| Formula | Symmetry | Case | Functional | Remark | Result | experiment |
|---|---|---|---|---|---|---|
| LiBaCuS2 | Fddd | - | r2SCAN | - | net spin moment 0.00 μB/atom | - |
| RaPdSi | Pnma | - | r2SCAN | - | elastic shear modulus 18 GPa; Young's modulus E 47 GPa | - |
| MgCd2BeS4 | Pc | - | HSE06 | - | computed direct band gap 3.41 eV; computed band gap with SOC 3.39 eV | - |
| Fe7Al | I4/mmm | - | r2SCAN | - | computed energy gap 0.00 eV | - |
| La2Rh2In | P4/mbm | - | RPBE | - | DFT-RPBE adsorption energy E_ads of N -1.25 eV | - |
| Hf3Se2S4 | C2/m | - | r2SCAN | - | volumetric mass density 6.14 g cm⁻³; energy relative to competing phases 1 meV atom⁻¹; crystal binding energy relative to isolated atoms 5.74 eV/atom | - |
| Cs4KAu4Br | P4/mmm | - | r2SCAN+rVV10 | - | E_f -0.65 eV/atom | - |
| ZnAl2P2S | Pca21 | - | a search for surface states (r2SCAN) | - | computed surface band gap 2.72 eV | - |
| NbFeSi2 | Pbam | - | r2SCAN | - | volumetric mass density 6.49 g cm⁻³; energy relative to competing phases 31 meV atom⁻¹; crystal binding energy relative to isolated atoms 5.59 eV/atom; DOS at EF 0.50 per eV per atom | - |
| HgRh2Se4 | Fd-3m | - | HSE06 | - | computed direct band gap 1.17 eV; computed band gap with SOC 0.81 eV | - |
| thorium molybdate | P4/mcc | - | HSE06 | - | computed energy gap 4.97 eV | - |
| Hf6PdAu | Pm-3 | - | r2SCAN | - | net spin moment 0.00 μB/atom | - |
| La12IrNb3O28 | Pm | - | HSE06 | the magnetic order is undecided | net spin moment 0.05 μB/atom | - |
| (001)-oriented NiZn2 surface | Cmm2 | - | RPBE | on the Ni side of (001), C next to Ni, O to Ni and Zn | RPBE activation energy for CO2 dissociation from the gas phase 0.90 eV; transition-state energy ETS for dissociative adsorption of CO2 with the RPBE functional 0.90 eV | - |
| ordered Hf0.125Ti0.875N | Fm-3m | dilute limit of Cu doping | r2SCAN | - | solution energy of Cu 2.05 eV; Cu solution enthalpy at saturation 2.05 eV; Cu-induced volume change per dopant atom -3.9 Å³; ΔH_sol(saturation) − ΔH_sol(elemental reference) 0.00 eV | - |
| Ru4TeSe7 | P21 | - | r2SCAN+rVV10 | - | bulk modulus 149 GPa | - |
| ordered K0.5Na0.5Ag2VO4 | P-1 | - | r2SCAN+rVV10 | - | average volume per atom 15.0 Å^3/atom | - |
| Mn4MoN5 | R3m | - | r2SCAN | - | maximum magnetic moment on an individual atom 3.63 μB; μ0M 0.00 T; modulus of the electron spin polarization P(EF) 0.00 %; FM stabilisation energy against the most favourable competing order -145 meV per magnetic atom | - |
| (111)-oriented K3Zn3As2P surface | Cmcm | - | r2SCAN | - | surface energy per unit area 0.50 J/m2 | - |
| NiCo4Te10 | C2/m | - | r2SCAN | - | elastic shear modulus 19 GPa; Young's modulus E 49 GPa | - |
| LiPrSiO4 | I-4 | - | r2SCAN | - | E_f -3.15 eV/atom | - |
| Ti33GeSi14 | F222 | - | r2SCAN | - | average volume per atom 15.6 Å^3/atom | - |
| Fe4O5 | Cmcm | - | r2SCAN+U | - | net spin moment 0.00 μB/atom | - |
| Sr3Ti2O7 | P4/mmm | - | r2SCAN | - | average volume per atom 12.9 Å^3/atom | Sr3Ti2O7 (I4/mmm): volume 12.92 Å³/atom (diffraction) |